First-principles data

When hexagonal GeMoCS (P6̄m2) is calculated with MACE-MPA-0 (machine-learned potential) (remark: without LO-TO splitting), the highest optical phonon frequency at Γ is 423 1/cm.
As measured, V2C (Pbcn) has a volume of 10.99 Å³/atom (diffraction). When cubic V₂C (Fd3̄m) is calculated with SevenNet-0 (machine-learned potential), the mean atomic volume is 10.9 Å^3/atom.